DFT results

We ran SevenNet-l3i5 (machine-learned potential) on In₆AsN₅ (space group P31m) (remark: without LO-TO splitting) and found that its ω_max(Γ) is 499 cm⁻¹. When CClN (space group Pmmn) (at 1.5 GPa) is calculated with rVV10 (remark: without LO-TO splitting), the ω_max(Γ) is 2183 cm⁻¹. In experiments on CClN (Pmmn) at ambient pressure, the highest zone-centre phonon is 2210 cm⁻¹ (polycrystal, 78 K, Raman). We ran DFT (PBEsol) on KSbF₆ (space group Fm3̄m) (+1% uniaxial strain parallel to [001]) (remark: without LO-TO splitting) and found that its ω_max(Γ) is 640 cm⁻¹. When Ga₂Cu₃Ni₃ (space group Pmmm) is calculated with DFT (PBEsol) (remark: without LO-TO splitting), the ω_max(Γ) is 272 cm⁻¹.